DFT results

Crystal  experiment  Theory  Bulk elastic modulus [GPa]
A15 GeV3  bulk modulus = 173 GPa (4.2 K)  DFT (PBEsol)  202